First-principles data

Formula & Symmetry & Case & Functional & Remark & Result & lab value \\
\hline
tetragonal LiMgSb & #129 & - & r2SCAN+rVV10 & - & density 3.52 g/cm³; energy above competing phases 92 meV/atom; cohesive energy 2.67 eV/atom & - \\
orthorhombic CaPdO$_{3}$ & #63 & - & DFT-HSE06 & - & calculated band gap 2.51 eV & - \\
rhombohedral HgCd$_{3}$Se$_{8}$ & #148 & - & r2SCAN+rVV10 & - & magnetic moment 0.00 μB per atom & - \\
rhombohedral La$_{4}$Ti$_{3}$O$_{12}$ & #148 & - & DFT-PBEsol & - & magnetic moment 0.00 μB per atom & - \\
orthorhombic Sr$_{3}$La$_{4}$C$_{14}$ & #71 & (710) surface & DFT-r2SCAN & - & work function 2.26 eV & - \\
tetragonal HgZn$_{10}$Pb & #141 & - & DFT-r2SCAN & - & calculated band gap 0.00 eV & - \\
RuBeGe & I4mm & temperature: 300 & Boltzmann equation in r2SCAN & - & mean width of the phonons, as a share of their frequency, at 300 K by the Boltzmann equation in r2SCAN 0.61 %; share of the lattice thermal conductivity that is tunnelling between modes at 300 K by the Boltzmann equation in r2SCAN 0.24 % & - \\
K2PbUO6 & Fm-3m & - & DFT-HSE06 & - & magnetic moment 0.00 μB per atom & - \\
orthorhombic Ga$_{5}$As$_{5}$H$_{5}$IBr$_{4}$ & #31 & - & r2SCAN+rVV10 & - & density 4.19 g/cm³; energy above competing phases 20 meV/atom; cohesive energy 2.88 eV/atom & - \\
LaScO3 & I4/mcm & - & DFT-r2SCAN & without LO-TO splitting & highest zone-center phonon 743 cm⁻¹ & - \\
AlSbO4 & Cmmm & temperature: 300, grain: 20 & Boltzmann equation in r2SCAN & - & mean lattice thermal conductivity at 300 K by the Boltzmann equation in r2SCAN 44.71 W/(m K); lattice thermal conductivity in its worst direction at 300 K by the Boltzmann equation in r2SCAN 28.54 W/(m K); ratio of the best direction's lattice thermal conductivity to the worst's at 300 K by the Boltzmann equation in r2SCAN 2.03; mean width of the phonons, as a share of their frequency, at 300 K by the Boltzmann equation in r2SCAN 0.76 %; share of the lattice thermal conductivity that is tunnelling between modes at 300 K by the Boltzmann equation in r2SCAN 0.60 %; mean lattice thermal conductivity in r2SCAN at 300 K in grains of 20 nm 12.6 W/(m K) & - \\
LiTaW2ON4 & P-6c2 & - & DFT-r2SCAN & - & density 11.03 g/cm³; energy above competing phases -33 meV/atom; cohesive energy 6.54 eV/atom & - \\
orthorhombic LiNb$_{3}$ & #67 & - & DFT-PBEsol & - & formation energy 0.05 eV per atom & - \\
triclinic Ca$_{6}$Ta$_{7}$N$_{14}$ & #2 & (3$\bar{1}$1) surface & DFT-r2SCAN & - & surface energy 0.97 J/m² & - \\
β-Si3N4 & P63/m & - & DFT-r2SCAN & - & formation energy -1.28 eV per atom & formation enthalpy = -828 kJ/mol (powder, 298.15 K, fluorine combustion calorimetry) \\
II-Ni$_{4}$Nb$_{2}$O$_{9}$ & - & - & r2SCAN+U & - & density 5.90 g/cm³; energy above competing phases 12 meV/atom & - \\
2H delafossite CuInO$_{2}$ & - & (11$\bar{2}$0) surface & r2SCAN+U & - & surface energy 1.07 J/m² & - \\
NaCuO2 & Pnma & - & r2SCAN+U & - & bulk modulus 68 GPa & - \\
AgBiO2 & Pc & - & optB86b-vdW & - & density 8.75 g/cm³ & - \\
Cd2SnSiAs4 & I-4 & temperature: 300, grain: 50 & DFT-r2SCAN & - & lattice thermal conductivity along c at 300 K by the Boltzmann equation in r2SCAN 5.65 W/(m K); share of the lattice thermal conductivity in r2SCAN at 300 K that is left in grains of 50 nm 32 % & - \\
monoclinic PaNbO$_{5}$ & #12 & element: O & harmonic phonons in HSE06 (as a correction to r2SCAN's) & - & root-mean-square displacement of O along one axis at 0 K by HSE06 0.0646 Å & - \\
orthorhombic BiNbO$_{4}$ & #52 & - & DFT-r2SCAN & - & shear modulus 35 GPa; Young's modulus 92 GPa & - \\
MgSiF6 & R-3 & (01-12) surface & DFT-r2SCAN & - & surface energy 0.51 J/m² & - \\
AgBS2 & I-42d & (103) surface & DFT-r2SCAN & - & surface energy 0.34 J/m² & - \\
Ra3La(BO3)3 & R-3 & temperature: 300, mass of: Ra, mass: 137.3 & Boltzmann equation in r2SCAN, with Ra's mass set to 137.3 & - & share of the lattice thermal conductivity that is tunnelling between modes at 300 K by the Boltzmann equation in r2SCAN, with one element's mass changed 32.13 %; share of the heat-carrying phonons' scattering that is by four-phonon collisions at 300 K by the Boltzmann equation in r2SCAN, with one element's mass changed 13.9 %; free path beyond which half of the heat is carried at 300 K by the Boltzmann equation in r2SCAN, with one element's mass changed 15.6 nm; lattice thermal conductivity along a at 300 K by the Boltzmann equation in r2SCAN, with one element's mass changed 1.00 W/(m K); lattice thermal conductivity along b at 300 K by the Boltzmann equation in r2SCAN, with one element's mass changed 1.00 W/(m K); lattice thermal conductivity along c at 300 K by the Boltzmann equation in r2SCAN, with one element's mass changed 1.11 W/(m K) & - \\
rhombohedral TlYSe$_{2}$ & #166 & carriers: electrons & PBEsol, with the gap widened to HSE06's & - & electronic permittivity with the gap widened to HSE06's 7.5; static permittivity with the gap widened to HSE06's 24.0 & - \\
monoclinic Au$_{3}$ScO$_{6}$ & #12 & - & DFT-r2SCAN & - & volume 13.6 Å³ per atom & - \\
cubic ZrCoAs & #216 & gap: own, wavelength: 365, period: 100, width: 30, height: 150 & r2SCAN, with independent particles & - & film's refractive index n at 365 nm 4.19; film's extinction coefficient k at 365 nm 3.28 & - \\
orthorhombic Cs$_{3}$KRe$_{2}$N$_{6}$ & #36 & - & DFT-r2SCAN & - & density 5.35 g/cm³; energy above competing phases 9 meV/atom; cohesive energy 4.37 eV/atom & - \\
hexagonal BaS$_{2}$ & #194 & - & HSE06+D3 & - & volume 32.6 Å³ per atom & BaS2 (C2/c): volume = 29.04 Å³/atom (diffraction) \\
orthorhombic AgGaHfS$_{4}$ & #74 & - & TASK & - & calculated band gap 0.00 eV & - \\
LaAlN2 & P3121 & - & DFT-HSE06 & without LO-TO splitting & highest zone-center phonon 838 cm⁻¹ & - \\